C14H24N2NiO15P4 (space group C2/c) was studied in rVV10, where its atomic volume equals 9 Å^3/atom. When C14H24N2NiO15P4 (C2/c) is measured, the volume is 9.56 Å³/atom (293 K, diffraction).
Within r2SCAN+D3(BJ), Mo2ReS4Se2 (space group Cm) (at 1 GPa) is found to have an atomic volume of 18 Å^3/atom.